{"formula": "Magnéli phase Ti6O11", "sg": "P-1", "xc": "r²SCAN+U", "largest atomic moment [μB]": 0.58, "magnetisation [T]": 0.00, "lead of parallel spins over the best other order [meV per magnetic atom]": -3}
{"formula": "GaPON2", "sg": "Cc", "xc": "HSE06", "computed band gap [eV]": 5.73}
{"formula": "Li4Si2H", "sg": "C2/m", "xc": "phonons alone in r²SCAN, at 300 K", "mean free path of electrons at 300 K in r2SCAN [nm]": 22.0}
{"formula": "WNiB", "sg": "Pnma", "xc": "r²SCAN", "volume [Å³/atom]": 10.2}
{"formula": "Ti4O3N", "sg": "Pm-3m", "xc": "r²SCAN+DMFT at 600 K with no U on the anions, paramagnetic, from the conductivity under 0.5 eV", "plasma energy of the conductivity under 0.5 eV by DMFT [eV]": 7.22}
{"formula": "TlVCl6(5 1 1) slab", "sg": "C2/c", "xc": "r²SCAN+rVV10", "surface energy [J/m2]": 0.25}
{"formula": "Mn4FeCoAs4", "sg": "I222", "xc": "r²SCAN", "shear modulus [GPa]": 27, "Young's modulus [GPa]": 68}
{"formula": "rock-salt yttrium monotelluride(1 0 0) slab", "sg": "Fm-3m", "xc": "LDA", "work function [eV]": 3.37}
{"formula": "alpha-PbO2-type SnO2", "sg": "Pbcn", "xc": "r²SCAN", "computed least direct gap [eV]": 2.08, "measured": "SnO2 (Pbcn): band gap = 3.74 eV (film, optical transmission)"}
{"formula": "Ba2LaGaTe2Se3", "sg": "Ima2", "xc": "a learned potential, harmonic, on a structure that the potential relaxed and DFT didn't", "lowest optical phonon at Γ (negative if imaginary) by a learned potential [cm⁻¹]": 27, "highest phonon at Γ without the LO shift by a learned potential [cm⁻¹]": 264, "lowest phonon among the waves that double the cell (negative if imaginary) by a learned potential [cm⁻¹]": -18, "most imaginary phonon (negative, or 0 if there is none) by a learned potential [cm⁻¹]": -18, "top of the phonon spectrum by a learned potential [cm⁻¹]": 282}
{"formula": "H2Xe", "sg": "I4/mmm", "xc": "r²SCAN+rVV10", "energy of formation [eV/atom]": -0.04}
{"formula": "Zn3BeSe4(3 3 1) slab", "sg": "P-43m", "xc": "r²SCAN", "surface energy [J/m2]": 0.61}
{"formula": "Zn2Mo3O8", "sg": "P6_3mc", "xc": "r²SCAN+U", "lattice thermal conductivity along a at 300 K by the Boltzmann equation in r2SCAN+U [W/(m K)]": 11.36, "lattice thermal conductivity along b at 300 K by the Boltzmann equation in r2SCAN+U [W/(m K)]": 11.36, "lattice thermal conductivity along c at 300 K by the Boltzmann equation in r2SCAN+U [W/(m K)]": 7.12, "lattice thermal conductivity in its best direction at 300 K by the Boltzmann equation in r2SCAN+U [W/(m K)]": 11.36, "free path beyond which half of the heat is carried at 300 K by the Boltzmann equation in r2SCAN+U [nm]": 72.6, "mean lattice thermal conductivity with one isotope of each element at 300 K by the Boltzmann equation in r2SCAN+U [W/(m K)]": 10.17}
{"formula": "AgCuHgSnTe4", "sg": "I-4", "xc": "Boltzmann transport at a constant relaxation time (r²SCAN's bands fitted to HSE06's, with spin-orbit coupling)", "Seebeck coefficient with 10²⁰ electrons per cm³ at 300 K from the bands alone [μV/K]": -44, "conductivity mass with 10²⁰ holes per cm³ at 300 K [mₑ]": 0.46, "Seebeck coefficient with 10²⁰ holes per cm³ at 300 K from the bands alone [μV/K]": 83, "ratio of the best axis's peak power factor with electrons at 300 K to the worst axis's at that doping": 1.2, "ratio of the best axis's peak power factor with holes at 300 K to the worst axis's at that doping": 1.1, "complexity factor with 10²⁰ electrons per cm³ at 300 K": 2.1}
{"formula": "ordered Hg0.5Zn0.5SiP2(2 1 1) slab", "sg": "I-4", "xc": "r²SCAN", "remark": "may be polar", "surface energy [J/m2]": 0.94}
{"formula": "KBiTi2O6", "sg": "R3", "xc": "r²SCAN", "net moment [μB/atom]": 0.00}